Calculated properties

Al3N8Sc5 in Immm / PET-OMAD-S (machine-learned potential) / bulk modulus: 214 GPa
Be3SeTe3Zn in Pm, (100) in-plane biaxial strain of -1% / DFT-r2SCAN / energy relative to the unstrained cell: 2.000 meV/atom / mean in-plane stress, positive in tension: -1.438 GPa
Au4HfMn in C2/m, [010]–[100] shear strain: +1.5% / PET-OMat-S (machine-learned potential) / energy relative to the unstrained cell: 0.757 meV/atom / shear stress: 0.924 GPa
Fe2MnNi in I4/mmm / OFR2 (remark: doubtful) / density of states within about 0.2 eV of the Fermi level: 0.840 states/eV per atom / mean Fermi velocity: 2.772 10⁵ m/s / spin polarisation near the Fermi level: -37.38 % / largest spin moment on one atom: 2.653 μB
chalcopyrite silver aluminium sulfide in I-42d / DFT-r2SCAN (remark: without LO-TO splitting) / highest zone-center phonon: 443 cm-1
Co3GaMn2 in Cmmm / PET-OMat-S (machine-learned potential) / bulk modulus: 199 GPa
alpha-lead monoxide / r²SCAN+rVV10 / volume: 19.8 Å³/atom [measured: volume = 19.88 Å³/atom (300 K, diffraction)]
Au4InLu in Cmmm / BLYP / volume: 21.0 Å³/atom
LaRu2Zn3 in P6/mmm / PBEsol+SOC / density of states within about 0.2 eV of the Fermi level: 0.792 states/eV per atom
Cl4Cu2Zn in P-42m / MS-B86bl / formation energy: -0.56 eV/atom
pyrite-type PbO2 in Pa-3 / DFT (LDA) / formation energy: -1.22 eV/atom [measured: PbO2 (P42/mnm): formation enthalpy = -66.3 kcal/mol (298 K)]
LaTi2Ga2 in I4/mmm, on the lattice of LaSc2Ga2 / PBEsol+DMFT / largest lasting moment of a d shell in the paramagnet: 0.651 μB / largest instantaneous moment of a d shell: 1.746 μB / mass enhancement of the quasiparticles: 1.535